A sheet of 1T-platinum diselenide (1 layer) was studied in DFT (LDA), where its ΔEf equals -0.33 eV per atom.
Within DFT (r2SCAN), alpha-CsReO4 (space group I41/amd) is found to have a ΔEf of -1.98 eV per atom. In the lab, CsReO4 (Pnma) shows a formation enthalpy of -1076 kJ/mol (298 K).
The (100) surface of Ta4NbC5 (space group C2/m) (18.3 Å film) was studied in DFT (PBE), where its average nearest-neighbour interatomic distance equals 2.162 Å, its slab thickness d between the centres of the outermost atoms equals 17.05 Å and its shortest interatomic distance d_min equals 2.024 Å.
Within DFT (PBEsol), the (0 0 1) face of titanium orthosilicate (TiSiO₄) (space group P2/c, No. 13) (8.9 Å film) is found to have a surface formation energy of 1.32 J/m^2.
A sheet of BC₁₅ (middle pair) was studied in Tersoff (force field), where its pair interaction energy E_int (negative values indicate attraction) equals -0.001 eV.
TaSn₂S₃Se₃ (space group Cm, No. 8) was studied in PBE+D3(BJ), where its density of states N(E) averaged over approximately EF ± 0.2 eV equals 0.217 states/eV per atom.
A Va_Pt⁰ center in MoPt2-type WPt₂ (27-atom cell) was studied in DFT (PBEsol), where its density of states N(E) averaged over approximately EF ± 0.4 eV equals 0.542 states/eV per atom.
A sheet of orthorhombic germanium selenide (2 layers) was studied in WC, where its VBM depth below vacuum equals 4.60 eV. Experimentally, GeSe (orthorhombic (GeS-type, Pnma)) has an ionisation energy of 5.47 eV (photoemission).
The (1 0 0) face of baddeleyite-type titanium dioxide (space group P2₁/c, No. 14) (9.4 Å film) was studied in DFT (PBEsol), where its theoretical bandgap energy equals 2.34 eV. As measured, TiO2 (TiO2(B)) has a band gap of 3.0 eV (n-type).
Within WC, the (0 1 0) face of TaVH (space group Cm, No. 8) (6.4 Å film) (remark: doubtful: it includes the strain energy of another functional's geometry) is found to have a surface formation energy of 3.07 J/m^2.
Li2SeO4 (space group P21/c) was studied in SevenNet-0 (machine-learned potential), where its bulk modulus B0 equals 34 GPa.
Within DFT (PBE), the (112̄0) face of 2H-zinc selenide (6.1 Å film) is found to have a surface formation energy of 0.29 J/m^2. In the lab, ZnSe (F-43m) shows a surface energy of 0.6 J/m² ((110) face, fracture energy, fracture experiments).